compound; space group; expt.; method; remark; result
SnSi3CGe3; Cm; -; DFT-PBEsol; doubtful; "arithmetic mean of the Voigt and Reuss shear moduli 58.24 GPa; polycrystalline Young's modulus (Hill) 143.3 GPa; ν (Hill average) 0.231; theoretical Vickers hardness (H_v, empirical model) 8.794 GPa; speed of sound (longitudinal, polycrystalline) 6.036 km s⁻¹; polycrystalline transverse sound velocity 3.572 km s⁻¹"
YSc2Al3N6; No. 10; -; PET-MAD-S 1.6 (machine-learned potential); -; "arithmetic mean of the Voigt and Reuss shear moduli 138.5 GPa; polycrystalline Young's modulus (Hill) 329.4 GPa; highest Γ-point phonon frequency of the simulation cell 756.4 cm^-1; ν (Hill average) 0.189; speed of sound (longitudinal, polycrystalline) 9.109 km s⁻¹; polycrystalline transverse sound velocity 5.639 km s⁻¹"
TaSiC2; No. 160; -; PET-OMat-S (machine-learned potential); -; "arithmetic mean of the Voigt and Reuss shear moduli 88.45 GPa; polycrystalline Young's modulus (Hill) 230.2 GPa; single-crystal elastic constant C11 353.5 GPa; single-crystal elastic constant C12 111.8 GPa; single-crystal elastic constant C13 101.2 GPa; single-crystal elastic constant C33 400.9 GPa"
ordered Al0.5In0.5GaZnO4; No. 12; -; DFT-PBEsol; -; "arithmetic mean of the Voigt and Reuss shear moduli 79.75 GPa; polycrystalline Young's modulus (Hill) 207.8 GPa; highest Γ-point phonon frequency of the simulation cell 662.8 cm^-1; ΔE_mix vs. Imma InGaZnO4 and Imma AlGaZnO4 15.39 meV/atom; ν (Hill average) 0.303; speed of sound (longitudinal, polycrystalline) 6.880 km s⁻¹"
Ba2FeNbO6; No. 123; -; MACE-MPA-0 (machine-learned potential); not the ground state; "arithmetic mean of the Voigt and Reuss shear moduli 77.53 GPa; polycrystalline Young's modulus (Hill) 195.9 GPa; single-crystal elastic constant C11 257.3 GPa; single-crystal elastic constant C12 92.04 GPa; single-crystal elastic constant C13 92.85 GPa; single-crystal elastic constant C33 186.5 GPa"
TaWCo4; P-6m2; -; PET-OMat-S (machine-learned potential); -; "arithmetic mean of the Voigt and Reuss shear moduli 103.5 GPa; polycrystalline Young's modulus (Hill) 269.0 GPa; single-crystal elastic constant C11 394.7 GPa; single-crystal elastic constant C12 146.6 GPa; single-crystal elastic constant C13 140.4 GPa; single-crystal elastic constant C33 375.2 GPa"
ordered Sn0.5Si0.5O2; No. 4; -; rigid-ion Morse (force field); doubtful: it relaxed to a cell whose proportions differ from the given one's by over 8%; "arithmetic mean of the Voigt and Reuss shear moduli 30.21 GPa; polycrystalline Young's modulus (Hill) 62.87 GPa; highest Γ-point phonon frequency of the simulation cell 1018 cm^-1; ν (Hill average) 0.040; speed of sound (longitudinal, polycrystalline) 3.961 km s⁻¹; polycrystalline transverse sound velocity 2.741 km s⁻¹"
In5GaAl2As8; Pm; -; PET-OMat-S (machine-learned potential); -; "arithmetic mean of the Voigt and Reuss shear moduli 29.01 GPa; polycrystalline Young's modulus (Hill) 73.69 GPa; highest Γ-point phonon frequency of the simulation cell 327.6 cm^-1; ΔE_mix vs. Pm Ga3AlAs4 and Pm In3AlAs4 2.115 meV/atom"
FeCoPtNi; No. 47; -; EAM (force field); -; "arithmetic mean of the Voigt and Reuss shear moduli 51.73 GPa; polycrystalline Young's modulus (Hill) 142.0 GPa; ν (Hill average) 0.372"
ordered Mg2Sn0.5Si0.5O4; No. 216; -; DFT-PBE; -; "arithmetic mean of the Voigt and Reuss shear moduli 75.22 GPa; polycrystalline Young's modulus (Hill) 191.7 GPa; highest Γ-point phonon frequency of the simulation cell 749.1 cm^-1; ΔE_mix vs. Fd-3m Mg2SiO4 and Fd-3m Mg2SnO4 35.38 meV/atom"
In2AlGaP4; Cm; -; PET-MAD-S 1.6 (machine-learned potential); -; "arithmetic mean of the Voigt and Reuss shear moduli 38.68 GPa; polycrystalline Young's modulus (Hill) 98.27 GPa; ΔE_mix vs. Cm InGaP2 and Cm InAlP2 0.258 meV/atom; ν (Hill average) 0.270; theoretical Vickers hardness (H_v, empirical model) 5.841 GPa; speed of sound (longitudinal, polycrystalline) 5.485 km s⁻¹"
In5AlP6; No. 25; -; DFT-PBEsol; -; "arithmetic mean of the Voigt and Reuss shear moduli 34.32 GPa; polycrystalline Young's modulus (Hill) 88.44 GPa; ν (Hill average) 0.289; theoretical Vickers hardness (H_v, empirical model) 5.182 GPa; speed of sound (longitudinal, polycrystalline) 5.096 km s⁻¹; polycrystalline transverse sound velocity 2.777 km s⁻¹"
TaSbO5; Cc; -; MACE-MPA-0 (machine-learned potential); -; "arithmetic mean of the Voigt and Reuss shear moduli 79.87 GPa; polycrystalline Young's modulus (Hill) 197.4 GPa; highest Γ-point phonon frequency of the simulation cell 907.4 cm^-1; ν (Hill average) 0.236; speed of sound (longitudinal, polycrystalline) 5.576 km s⁻¹; polycrystalline transverse sound velocity 3.279 km s⁻¹"
Al2GaB3P6; No. 8; -; PET-MAD-S 1.6+D3(BJ) (machine-learned potential); -; "arithmetic mean of the Voigt and Reuss shear moduli 77.48 GPa; polycrystalline Young's modulus (Hill) 185.8 GPa; highest Γ-point phonon frequency of the simulation cell 721.1 cm^-1; ΔE_mix vs. R3m GaBP2 and R3m AlBP2 0.340 meV/atom; ν (Hill average) 0.199; theoretical Vickers hardness (H_v, empirical model) 11.70 GPa"
zinc-blende CdSe; -; "CdSe (F-43m): Young's modulus = 53 GPa (film, on GaSb (211)B substrate, nanoindentation); CdSe (P63mc): shear modulus = 15.29 GPa (polycrystal, 295 K, from pulse-echo speeds of sound), Poisson's ratio = 0.37"; DFT-PBEsol; -; "arithmetic mean of the Voigt and Reuss shear moduli 15.61 GPa; polycrystalline Young's modulus (Hill) 42.62 GPa; single-crystal elastic constant C11 64.55 GPa; single-crystal elastic constant C12 46.59 GPa; single-crystal elastic constant C44 22.61 GPa; ν (Hill average) 0.365"
ordered Ba0.5Sr0.5Hf0.5Ti0.5O3; No. 216; -; DFT-PBE; -; "arithmetic mean of the Voigt and Reuss shear moduli 99.91 GPa; polycrystalline Young's modulus (Hill) 248.9 GPa; highest Γ-point phonon frequency of the simulation cell 789.2 cm^-1; ν (Hill average) 0.246; speed of sound (longitudinal, polycrystalline) 6.637 km s⁻¹; polycrystalline transverse sound velocity 3.853 km s⁻¹"
Cs2AgInBrCl5; No. 107; -; DFT-PBEsol; -; "arithmetic mean of the Voigt and Reuss shear moduli 11.80 GPa; polycrystalline Young's modulus (Hill) 31.44 GPa; highest Γ-point phonon frequency of the simulation cell 264.7 cm^-1; ΔE_mix vs. Fm-3m Cs2AgInCl6 and Fm-3m Cs2AgInBr6 3.393 meV/atom"
La4AlFe3O12; No. 229; -; PET-OMat-S (machine-learned potential); -; "arithmetic mean of the Voigt and Reuss shear moduli 94.99 GPa; polycrystalline Young's modulus (Hill) 203.1 GPa; highest Γ-point phonon frequency of the simulation cell 687.0 cm^-1; ν (Hill average) 0.069; speed of sound (longitudinal, polycrystalline) 5.596 km s⁻¹; polycrystalline transverse sound velocity 3.807 km s⁻¹"
ordered ZnGe0.5Si0.5N2; No. 7; -; DFT-PBEsol; -; "arithmetic mean of the Voigt and Reuss shear moduli 107.6 GPa; polycrystalline Young's modulus (Hill) 272.4 GPa; ν (Hill average) 0.266"
YSc3In4O12; No. 146; -; SevenNet-0 (machine-learned potential); -; "arithmetic mean of the Voigt and Reuss shear moduli 57.42 GPa; polycrystalline Young's modulus (Hill) 153.1 GPa; highest Γ-point phonon frequency of the simulation cell 596.9 cm^-1; ΔE_mix vs. R3c ScInO3 and R3c YInO3 7.200 meV/atom"
ordered Co2Hf0.5Zr0.5Si2; No. 12; -; PET-OMat-S (machine-learned potential); -; "arithmetic mean of the Voigt and Reuss shear moduli 98.95 GPa; polycrystalline Young's modulus (Hill) 250.8 GPa; ν (Hill average) 0.268; speed of sound (longitudinal, polycrystalline) 6.395 km s⁻¹; polycrystalline transverse sound velocity 3.603 km s⁻¹; θ_D from elastic constants 501.7 K"
SnPtS4; No. 10; -; SevenNet-l3i5+D3(BJ) (machine-learned potential); -; "arithmetic mean of the Voigt and Reuss shear moduli 24.45 GPa; polycrystalline Young's modulus (Hill) 61.66 GPa; ν (Hill average) 0.261"
ordered Mg0.5Zn0.5Al2O4; No. 216; -; SevenNet-0 (machine-learned potential); -; "arithmetic mean of the Voigt and Reuss shear moduli 88.80 GPa; polycrystalline Young's modulus (Hill) 229.0 GPa; highest Γ-point phonon frequency of the simulation cell 729.4 cm^-1; ΔE_mix vs. Fd-3m ZnAl2O4 and Fd-3m MgAl2O4 -2.127 meV/atom; ν (Hill average) 0.289; speed of sound (longitudinal, polycrystalline) 8.693 km s⁻¹"
MgCdCuO3; No. 8; -; MACE-MPA-0 (machine-learned potential); -; "arithmetic mean of the Voigt and Reuss shear moduli 24.51 GPa; polycrystalline Young's modulus (Hill) 68.11 GPa; highest Γ-point phonon frequency of the simulation cell 515.2 cm^-1"
ordered Al0.75In0.25P0.5As0.25Sb0.25; No. 25; -; DFT-PBE; -; "arithmetic mean of the Voigt and Reuss shear moduli 35.56 GPa; polycrystalline Young's modulus (Hill) 89.86 GPa; highest Γ-point phonon frequency of the simulation cell 388.4 cm^-1; ΔE_mix vs. Pmm2 In4P2AsSb and Pmm2 Al4P2AsSb 7.574 meV/atom; ν (Hill average) 0.264; theoretical Vickers hardness (H_v, empirical model) 5.369 GPa"
Zn3STe2; No. 21; -; Stillinger-Weber (force field); -; "arithmetic mean of the Voigt and Reuss shear moduli 30.42 GPa; polycrystalline Young's modulus (Hill) 81.20 GPa; highest Γ-point phonon frequency of the simulation cell 416.9 cm^-1"
Cu2MnSn; No. 63; -; MACE-MPA-0 (machine-learned potential); -; "arithmetic mean of the Voigt and Reuss shear moduli 36.90 GPa; polycrystalline Young's modulus (Hill) 97.56 GPa; ν (Hill average) 0.322; speed of sound (longitudinal, polycrystalline) 4.125 km s⁻¹; polycrystalline transverse sound velocity 2.113 km s⁻¹; θ_D from elastic constants 285.1 K"
ordered Mg0.5Cd0.25Hg0.25Te; No. 8; -; PET-OMat-S (machine-learned potential); -; "arithmetic mean of the Voigt and Reuss shear moduli 11.98 GPa; polycrystalline Young's modulus (Hill) 32.29 GPa"
Al4P2AsSb; Pmm2; -; GFN1-xTB (tight binding); -; "arithmetic mean of the Voigt and Reuss shear moduli 28.22 GPa; polycrystalline Young's modulus (Hill) 74.51 GPa; highest Γ-point phonon frequency of the simulation cell 409.2 cm^-1; ν (Hill average) 0.320; theoretical Vickers hardness (H_v, empirical model) 4.261 GPa; speed of sound (longitudinal, polycrystalline) 5.579 km s⁻¹"
Cd2HgZn2S5; R3m; -; Stillinger-Weber (force field); -; "arithmetic mean of the Voigt and Reuss shear moduli 35.19 GPa; polycrystalline Young's modulus (Hill) 91.77 GPa; single-crystal elastic constant C11 132.5 GPa; single-crystal elastic constant C12 52.97 GPa; single-crystal elastic constant C13 50.26 GPa; single-crystal elastic constant C33 130.5 GPa"
Pb3ZrHf2O9; No. 8; -; DFT-PBEsol; -; "arithmetic mean of the Voigt and Reuss shear moduli 60.42 GPa; polycrystalline Young's modulus (Hill) 157.9 GPa"
K4Na4AsPCl2; No. 6; -; PET-OMat-S (machine-learned potential); -; "arithmetic mean of the Voigt and Reuss shear moduli 5.20 GPa; polycrystalline Young's modulus (Hill) 12.85 GPa; highest Γ-point phonon frequency of the simulation cell 220.0 cm^-1; ΔE_mix vs. Pmn21 K2Na2PCl and Pmn21 K2Na2AsCl 0.052 meV/atom; ν (Hill average) 0.235; speed of sound (longitudinal, polycrystalline) 2.811 km s⁻¹"